formula & symmetry & case & functional & remark & result & lab value \\
\hline
BaCa3Zn4Ge4 & C2/m & - & PBEsol & - & computed band gap 0.00 eV & - \\
AgSSeY & #8 & - & MVS & - & hole mass (harmonic mean over directions) 0.485 m_e & - \\
In & Cmcm & - & N12 & - & volume 25.9 Å³ per atom & In (I4/mmm): volume = 25.49 Å³/atom (diffraction) \\
CaMgO2 & P4/nmm & - & HSE06 & - & volume 12.7 Å³ per atom & - \\
YZr3 & P4/mmm & - & PBEsol & - & density of states within about 0.2 eV of the Fermi level 1.542 states/eV per atom; mean Fermi velocity 2.697 10⁵ m/s; Drude plasma energy (mean over directions) 4.292 eV; Drude plasma energy (in the basal plane) 4.233 eV; Drude plasma energy (along c) 4.407 eV; resistivity times mean free path, ρλ (mean over directions) 9.827 10⁻¹⁶ Ω m² & - \\
As$_2$In$_3$N & #156 & under biaxial strain of +2% in the (10-10) plane & HSE06 & - & computed band gap 0.00 eV & - \\
AgLa$_3$N$_3$ & #123 & - & HSE06 & doubtful: it includes the strain energy of another functional's geometry & formation energy -1.07 eV per atom & - \\
AuBaMg$_2$Si & #107 & lattice fixed to that of BaAuIn$_2$Si & PBEsol & - & phonon-limited resistivity at 300 K 17.9 μΩ cm & - \\
AlHgSeTe$_3$Tl & #1 & - & HSE06 & - & computed smallest direct gap 1.179 eV & - \\
TiNbMoAl & P4mm & +1.8% shear strain between [001] and [110] & r2SCAN & - & mean distance to the nearest neighbour 2.721 Å; shortest distance from Al to its first shell of neighbours 2.789 Å; longest distance from Al to its first shell of neighbours 3.268 Å & - \\
AsBaO$_8$PZr & #8 & -2.4% biaxial strain parallel to (001), zero out-of-plane strain & r2SCAN & - & mean distance to the nearest neighbour 1.730 Å; shortest distance from Zr to its first shell of neighbours 2.031 Å; longest distance from Zr to its first shell of neighbours 2.089 Å & - \\
AgNCO & Cmcm & -1% biaxial strain in the (100) plane & HSE06+D3 & doubtful: it relaxed to a cell whose proportions differ from the given one's by over 8% & computed band gap 3.61 eV & unstrained AgNCO (Cmcm): optical gap = 4.0 eV (optical) \\
LiRhSSe & #160 & - & N12 & - & electron effective mass 0.33 electron masses & - \\
NaGaSiO4 & I-4 & - & MACE-MPA-0 (machine-learned potential) & - & volume 14.2 Å³ per atom & - \\
Al$_2$BGa$_2$P$_5$ & #160 & - & PBEsol & - & elastic constant C13 49.76 GPa; elastic constant C33 208.4 GPa; elastic constant C44 47.38 GPa; Poisson's ratio (Hill average) 0.261; Vickers hardness (empirical estimate) 8.011 GPa; longitudinal speed of sound in a polycrystal 7.139 km/s & - \\
cubic mercuric telluride & #216 & - & LAK & - & volume 38.0 Å³ per atom & volume = 33.70 Å³/atom (diffraction) \\
MgAgPdZn & F-43m & on the lattice of MgRhPdZn & WC & - & density of states within about 0.2 eV of the Fermi level 0.304 states/eV per atom; mean Fermi velocity 11.30 10⁵ m/s & - \\
B$_2$CLaRh$_2$ & #139 & - & PBEsol & - & density of states within about 0.2 eV of the Fermi level 0.379 states/eV per atom & - \\
B2AsSb & P-4m2 & -2.25% uniaxial strain along [001] & DD-r²SCANH & - & computed smallest direct gap 1.195 eV & - \\
Ca$_3$GeO$_8$SiSr & #5 & - & MACE-MPA-0 (machine-learned potential) & - & bulk modulus 89 GPa & - \\
BaS$_3$Sn & #12 & - & HSE06 & - & formation energy -1.20 eV per atom & - \\
GaInMg$_4$N$_8$Sb$_2$ & #6 & - & HSE06 & doubtful: it includes the strain energy of another functional's geometry & energy of mixing from Mg2InSbN4 and Mg2GaSbN4 in the Pmn21 structure 8.438 meV/atom & - \\
Mg$_2$Se$_3$Sn$_2$Te & #8 & -3% biaxial strain parallel to (100), zero out-of-plane strain & r2SCAN & without LO-TO splitting & highest zone-center phonon 257 cm⁻¹ & - \\
Cl$_4$CsK$_2$Tl & #10 & - & HISS & without LO-TO splitting & highest zone-center phonon 155 cm⁻¹ & - \\
PRuTa & #216 & - & PBEsol & - & lowest optical phonon at the zone centre (negative if imaginary) 221.0 cm⁻¹; mean electronic relative permittivity 19.07; mean lattice thermal conductivity at 300 K 37.82 W/(m K); mean lattice thermal conductivity at 300 K with a single isotope of each element 38.88 W/(m K); long-wavelength refractive index (mean over directions) 4.367; birefringence (extraordinary less ordinary index) 0.000 & - \\
BaCa$_2$Ge$_2$Sr & #31 & - & r2SCAN & - & electron effective mass 0.28 electron masses & - \\
ordered MgSe$_{0.25}$Te$_{0.75}$ & #160 & -2.4% biaxial strain parallel to (0001), zero out-of-plane strain & HSE06 & - & computed smallest direct gap 2.875 eV & - \\
AuRuZnZr & #47 & - & PBEsol & - & formation energy -0.37 eV per atom & - \\
CuHgNaSe$_4$Sn & #82 & under biaxial strain of +2.4% in the (110) plane & r2SCAN & - & lowest optical phonon at the zone centre (negative if imaginary) 32.16 cm⁻¹ & - \\
Ba$_2$CuIr & #160 & - & r2SCAN & - & formation energy -0.19 eV per atom & - \\
CGe$_5$Si$_2$ & #35 & under 8 GPa & PBEsol & - & lowest optical phonon at the zone centre (negative if imaginary) 68.70 cm⁻¹ & - \\
ScMn2Si2 & I4/mmm & - & HSE06 & doubtful & volume 16.7 Å³ per atom & - \\